DFT results

[PET-OMAD-S (machine-learned potential)] palladium platinum cobalt oxide Pd2PtCo3O6 (C2/m), +0.75% biaxial strain in the (010) plane: strain energy E_s = 1.773 meV per atom, avg. in-plane stress (+ = tension) = 3.690 GPa
[PBE+D3(BJ)] W3MoSe2Te6 (Pm), +0.5% biaxial strain in the (001) plane: electronic density of states near the Fermi level (within about 0.4 eV) = 0.298 states/eV per atom, strain energy E_s = 0.561 meV per atom, avg. in-plane stress (+ = tension) = 0.762 GPa
[PBE+D3(BJ)] Al2SeS (P3m1), +4.5% biaxial strain in the (0001) plane, other dimensions held: calculated band gap = 1.12 eV
[HSE03] Fe2SeS (P-6m2), on the lattice of Ti2SeS: magnetic moment per atom = 1.89 μ_B/atom
[r2SCAN meta-GGA] Li-Sn compound Li13Sn5 (P-3m1), at 9 GPa: cell parameter a = 4.375 Å, lattice parameter c = 16.04 Å, D_calc = 4.271 g/cc, avg. NN distance r_NN = 2.617 Å, minimum distance from Li to its nearest neighbors = 2.584 Å, distance from lithium to the furthest atom in its first coordination sphere = 3.205 Å [measured: Li13Sn5 (P-3m1) at ambient pressure: density 3.46 g/cm³; Li13Sn5 (trigonal, P-3m1) at ambient pressure: a = 4.7, c = 17.12 Å]
[PET-OMat-S (machine-learned potential)] Fe-Pt-Ni compound FePt2Ni (P3m1): Hill shear modulus = 68.36 GPa, Young's modulus E in the Hill approximation = 184.8 GPa, elastic stiffness constant C11 = 345.2 GPa, elastic stiffness constant C12 = 158.2 GPa, elastic stiffness constant C13 = 138.2 GPa, elastic stiffness constant C33 = 311.1 GPa
[GGA-PBEsol] Cs3TaNb2O9 (P4mm): harmonic average of the effective mass of holes over crystal directions = 1.596 mₑ
[r2SCAN meta-GGA] Mg2Cd2SeTe3 (C2): static relative permittivity = 8.7
[MACE-MPA-0 (machine-learned potential)] zinc-blende SiGe (F-43m), -1% biaxial strain in the (001) plane: cell volume per atom = 21.5 A^3/atom
[PBE+D3(BJ)] Sn2S2SeTe (P3m1), -2% biaxial strain in the (0001) plane: cell parameter a = 3.715 Å, lattice parameter c = 12.36 Å, D_calc = 5.712 g/cc, avg. NN distance r_NN = 2.686 Å, minimum distance from S to its nearest neighbors = 2.598 Å, distance from sulfur to the furthest atom in its first coordination sphere = 2.606 Å
[PET-OMAD-S (machine-learned potential)] InB3Al2N6 (P3m1): cell volume per atom = 8.9 A^3/atom
[GGA-PBEsol] FeB-type titanium monosilicide, +1% uniaxial strain along [010]: electronic density of states near the Fermi level (within about 0.2 eV) = 0.290 states/eV per atom, strain energy E_s = 0.944 meV per atom, axial stress under uniaxial loading (tensile positive) = 2.197 GPa
[PBE+D3(BJ)] hafnium molybdenum sulfide HfMoS4 (C2/m): cell volume per atom = 18.8 A^3/atom
[GGA-PBEsol] Tl3Al3P3SbAs2 (P31m), at 2 GPa: cell volume per atom = 25.0 A^3/atom
[GGA-PBEsol] HfZr2S6 (P-3m1), -1.5% biaxial strain in the (0001) plane: strain energy E_s = 6.471 meV per atom, avg. in-plane stress (+ = tension) = -3.664 GPa
[r2SCAN meta-GGA] magnesium iron chromium oxide MgFeCr4O8 (Imm2), +1.5% uniaxial strain along [100]: largest single-site spin moment (m_max) = 3.567 μ_B
[SCAN] lanthanum bismuth aluminum oxide La2BiAlO6 (P-6m2): harmonic average of the effective mass of holes over crystal directions = 1.054 mₑ
[rSCAN] orthorhombic chromium orthovanadate: largest single-site spin moment (m_max) = 2.815 μ_B [measured: ordered moment 2.1 μB (powder, for Cr, 4.2 K, low-resolution neutron diffraction)]
[HSE03] ZnAl2S4, sheet (remark: doubtful: this k-mesh is coarse for a metal): workfunction = 6.87 eV
[MS2] silicon dioxide (P6_422), +4.5% biaxial strain in the (0001) plane (remark: doubtful): harmonic average of the effective mass of holes over crystal directions = 2.671 mₑ
[EAM (force field)] W-Mo compound WMo2 (P-3m1): softest optical mode frequency at q = 0 (negative if unstable) = 158.5 cm-1
[PBE+U] γ-HMnO2 (P2_1/c): magnetic moment per atom = 0.00 μ_B/atom
[MACE-MPA-0 (machine-learned potential)] magnesium cadmium mercury oxide Mg2CdHg3O6 (R3): elastic stiffness constant C44 = 12.31 GPa
[HSE06 hybrid DFT] SnSiO4 (Cmmm), +1.6% biaxial strain in the (001) plane: calculated band gap = 3.47 eV
[GGA-PBEsol] In-Pb compound InPb (Pm-3m): cell volume per atom = 27.7 A^3/atom
[GGA-PBE] Ni-Cu-Al compound NiCu2Al3 (P4/mmm) (remark: doubtful: it includes the strain energy of another functional's geometry): ΔH_f = -0.34 eV/atom
[optB88-vdW] GeBi2Te4, ultrathin sheet: calculated band gap = 0.35 eV
[GFN1-xTB (tight binding)] In4P3N (P-43m): Vickers hardness (empirical model) = 3.731 GPa, v_L (polycrystal) = 4.548 km s⁻¹, transverse acoustic velocity v_T in polycrystalline form = 2.257 km s⁻¹, Debye temperature from elastic constants = 260.6 K
[PBE0@PBE] Zn4S3Se (P3m1), +1% biaxial strain in the (0001) plane: calculated smallest valence-to-conduction band gap at the same k-point = 3.198 eV
[PET-OMat-S (machine-learned potential)] TaMoO4 (P-421m) (remark: doubtful: it relaxed to a cell whose proportions differ from the given one's by over 8%; without LO-TO splitting): highest optical phonon frequency at Γ = 802 cm-1
[MACE-MPA-0 (machine-learned potential)] hexagonal delafossite copper scandium oxide: ΔH_f = -2.51 eV/atom
[WC] cubic PbTiO3 (Pm-3m), started as Pmmm (remark: doubtful: it includes the strain energy of another functional's geometry): ΔH_f = -2.37 eV/atom [measured: PbTiO3 (macedonite, P4mm): formation enthalpy -1198.7 kJ/mol (298.15 K)]